When a dilute Ba dopant in Ca2W2N5 [C2/m] is calculated with r²SCAN (remark: it replaces Ca), the ΔH_soln (at solute saturation) is 0.06 eV and the relaxation volume ΔV_rel is 5.6 Å³ per solute atom. When CoMn2O6 [P-31m] is calculated with r2SCAN+U+rVV10, the shortest Co–O distance is 1.88 Å and the shortest Mn–O distance is 1.90 Å. We ran r2SCAN with HSE06 band edges on Se on As's site in B2AsP [P-4m2] (in the growth that favours it most) (remark: further charges may be stable) and found that its defect formation energy of the +1 charge state for EF at the valence band edge is 0.49 eV and its defect formation energy of the 0 charge state for EF at the valence band edge is 2.21 eV. We ran PBE0 on Al on Mg's site next to B on Mg's site in MgO [Fm-3m] (remark: Al_Mg–B_Mg(-1) has rearranged away from the named sites; Al_Mg–B_Mg can rearrange into a lower defect) and found that its (+/−) CTL above the VBM is 6.14 eV. We ran r²SCAN on a (101)-oriented surface of ZrRh4Zn2Ga [P4/mmm] (outermost layer half a plane of Zn, subsurface Rh) and found that its mean in-plane tensile surface stress is 1.5 N/m. We ran DD-RSH-CAM on a Se-on-Cd antisite in wurtzite cadmium selenide [P63mc] (remark: further charges may be stable) and found that its PL FWHM (300 K, electron capture, initial charge +1) is 0.43 eV. When a (100)-oriented surface of Ca5Bi3O [I4/mcm] (outermost layer Ca2Bi, subsurface CaBiO) is calculated with r2SCAN+rVV10, the mean in-plane tensile surface stress is 0.5 N/m. We ran r²SCAN on a randomly mixed alloy of V0.25Cr0.75B [Cmcm] and found that its average sphere-integrated spin moment magnitude per Cr atom is 0.32 μ_B. When a substitutional S impurity at the F site in Mg5(BO3)3F [Pnma] is calculated with r2SCAN with HSE06 band edges (remark: further charges may be stable), the PL FWHM (300 K, electron capture, initial charge 0) is 0.80 eV. We ran HSE on a (001)-oriented surface of antiferrodistortive strontium titanium oxide (outermost layer SrO, subsurface TiO2, from the bulk band edges) and found that its ionisation energy is 4.45 eV. In the lab, SrTiO3 (cubic perovskite, Pm-3m) shows an ionisation energy of 7.5 eV ((001) face, photoelectron spectroscopy). We ran r2SCAN with HSE06 band edges on a Ga-on-In antisite in Ba2InGaO5 [Imma] and found that its number of unpaired electrons (q = +1) is 1 and its number of unpaired electrons (q = 0) is 0.00. We ran r2SCAN with HSE06 band edges on a substitutional N impurity at the O site in Y2O2(O2) [C2/m] (Wyckoff position 4i (0.41, 0, 0.56)) and found that its number of unpaired electrons (q = +1) is 2, its number of unpaired electrons (q = 0) is 1 and its number of unpaired electrons (q = -1) is 0.00.